Calculations on the (11-20) face of CGe3 [P3m1, No. 156] (slab thickness = 7.1 Å) with PBE+D3(BJ) (remark: doubtful: the gap is so narrow that the bands may be crossed or inverted) yield a calculated lowest direct band-gap energy E_dir of 0.424 eV. With r2SCAN meta-GGA, we obtain for the Te_{As} defect in ordered KMgSb0.5As0.5 [C2/c, No. 15] (1 of 4 replaced) (remark: doubtful) a substitution energy E_sub of 0.67 eV. With DFT-LDA, we obtain for a sheet of AlNbTe4 a DOS within ~0.4 eV of EF of 0.429 states/eV per atom. With DFT-LDA, we obtain for HfTiN2Br2 [P21/m] (remark: doubtful) a harmonic mean of the directional hole effective masses of 0.446 m₀. Calculations on the (11-20) face of CaI6LaNa [P312, No. 149] (slab thickness = 15.9 Å) with DFT (PBE) yield a CBM depth below vacuum of 3.88 eV. With DFT-LDA, we obtain for the (110) surface of bct Sn [I4/mmm] (20.1 Å film) a workfunction of 4.34 eV. When Sn (I41/amd) is measured, the work function is 4.38 eV (clean surface in vacuum). Calculations on VMoS2Se2 [P3m1] with DFT-LDA yield a DOS within ~0.4 eV of EF of 0.359 states/eV per atom, a near-EF spin polarization of -12.04 % and a max. atomic spin moment ms of 0.606 Bohr magnetons. With vdW-DF, we obtain for the (10-10) face of hexagonal Laves phase Os2Y (slab thickness = 9.1 Å) (remark: doubtful: it includes the strain energy of another functional's geometry) a surface formation energy of 2.16 J m-2. Calculations on the (100) face of AlAs2Ga2P [I-4m2, No. 119] (slab thickness = 7.9 Å) with DFT (PBEsol) yield a surface formation energy of 0.78 J m-2. Calculations on Ba2O12PbSrTi4 [I4/mmm, No. 139] with DFT (PBEsol) yield a highest Γ-point phonon frequency of the simulation cell of 779.5 1/cm. With DFT (PBEsol), we obtain for a (0001) slab of AlZr3 (slab thickness of about 10 Å) an a of 6.123 Å, a nearest-neighbor distance averaged over all atoms of 2.962 Å and a thickness between the outermost atoms of 7.445 Å. With DFT (PBE), we obtain for a (10-10) slab of BaS3Ta (slab thickness of about 12 Å) a workfunction of 3.05 eV. With DFT (PBEsol), we obtain for the N_{C} defect (4-fold site) in hafnium monocarbide [P63mc, No. 186] (1 of 16 replaced) an a of 3.717 Å, a c lattice constant of 9.920 Å, a ⟨dNN⟩ (dopant site, 4-fold coordination) of 2.131 Å and a per-atom volume change ΔV/V0 of 4.792 %. With HSE06@PBE, we obtain for a neutral Mg-on-Zn antisite (site 2 of 3) in MgZnO2 [C2] (36-atom cell) a calculated maximum bandgap in the neighbourhood of the Fermi energy of 3.829 eV and a calculated HOMO-LUMO gap of 3.829 eV. Experimentally, MgZnO2 (alloy, P63mc) has a band gap of 4.5 eV (film). With PET-OMAD-S (machine-learned potential), we obtain for the Si_{Ge}[0] defect (next to 2 Ge and 2 Si) in ordered Ge0.75Si0.25 [P-1, No. 2] (32-atom host supercell, Si-rich regime) an E_f of 0.03 eV. With SevenNet-0+D3(BJ) (machine-learned potential), we obtain for Ta5NbO15 [P1] a modulus of rigidity (Hill average) of 52.97 GPa, a Hill-averaged Young's modulus of 139.1 GPa, a highest Γ-point phonon frequency of the simulation cell of 931.1 1/cm, a formation energy referenced to the Cm phases of Ta2O5 and Nb2O5 of 1.749 meV/atom, a Poisson's ratio (Voigt–Reuss–Hill average) of 0.314 and a polycrystalline longitudinal elastic wave velocity vl of 5.103 km s⁻¹. Calculations on the (010) face of ordered Hf0.75Zr0.25O2 [Immm, No. 71] (slab thickness = 6.9 Å) with SevenNet-0 (machine-learned potential) yield a surface formation energy of 0.81 J m-2. Calculations on the (001) face of rock salt sodium bromide (slab thickness = 14.8 Å) with PBE+D3 (remark: doubtful: it includes the strain energy of another functional's geometry) yield a surface formation energy of 0.27 J m-2. In experiments on it, the surface energy is 0.178 J/m² ((001) face, extrapolated to 0 K, cleavage or contact angle). With HSE06@PBE, we obtain for the (11-20) face of NaSSbSe [R3m, No. 160] (slab thickness = 10.2 Å) a calculated E_gap of 1.56 eV. With revPBE, we obtain for the (100) face of Mo2Nb2W [C2/m, No. 12] (slab thickness = 19.5 Å) a calculated E_gap of 0.00 eV. With MACE-MPA-0 (machine-learned potential), we obtain for ordered ScCdIn0.5Ga0.5C2 [I-42m, No. 121] a highest Γ-point phonon frequency of the simulation cell of 465.6 1/cm. With DFT (PBEsol), we obtain for the (11-20) face of C4Si3Ti [P3m1, No. 156] (slab thickness = 6.3 Å) a surface formation energy of 2.44 J m-2. With r2SCAN meta-GGA, we obtain for the (11-20) face of ordered CdSe0.5Te0.5 [P3m1, No. 156] (slab thickness = 6.7 Å) a nearest-neighbor distance averaged over all atoms of 2.658 Å, a slab thickness between the outermost nuclei of 5.044 Å and a shortest interatomic distance of 2.584 Å. With DFT (PBEsol), we obtain for ordered Ga0.5Al0.5N [Cm, No. 8] an a of 11.55 Å, a unit cell dimension b of 3.148 Å and a c lattice constant of 7.458 Å.